DFT results

Task: estimate the LDA result for ordered Mg₀.₂₅Zn₀.₇₅O(010) (Cm) (6.5 Å film).
Answer: ionization energy 6.23 eV

Task: estimate the r2SCAN result for Sc₂TiSiO₇(010) (Cm) (8.7 Å film).
Answer: ionization energy 6.60 eV

Q: What does r2SCAN+D4 give for the (010) surface of beta-Ag2Te (P21/c) (4.4 Å film)?
A: The ionization energy is 4.35 eV.

Task: estimate the r2SCAN result for CdHgSTe(112̄0) (R3m) (6.7 Å film).
Answer: ionization energy 5.60 eV

Task: estimate the HSE06@PBE result for the (001) surface of galena (PbS) (Fm3̄m) (14.8 Å film).
Answer: ionization energy 4.61 eV
Experimentally, PbS (Fm-3m) has an ionisation energy of 5 eV (photoemission threshold).

Task: estimate the LDA result for a 2D slab of ε-MoO₃ (3 layers).
Answer: ionization energy 8.56 eV
In experiments on MoO3 (Pnma), the ionisation energy is 9.5 eV.

Q: What does HSE06@PBE give for the (11-20) surface of NaYO2 (R-3m) (6.8 Å film)?
A: The ionization energy is 5.48 eV.

Q: What does PBE+D3(BJ) give for Ge(110) (4.0 Å film, hydrogen-capped)?
A: The ionization energy is 4.90 eV.

Task: estimate the HSE06@PBE result for a 2D slab of Hf₂ZrSe₃S₃.
Answer: ionization energy 6.33 eV

Task: estimate the r2SCAN+D4 result for a 2D slab of In₃GaSe₃S (Cm) (1 layer) (remark: doubtful).
Answer: ionization energy 6.23 eV

Task: estimate the r2SCAN result for zinc-blende ZnS(110) (F4̄3m) (7.6 Å film).
Answer: ionization energy 6.33 eV
In experiments on it, the ionisation energy is 7.5 eV ((110) face, photoemission).

Q: What does HSE06 give for a 2D slab of PbMnCl₂I₂ (P2/m) (2 layers)?
A: The ionization energy is 6.74 eV.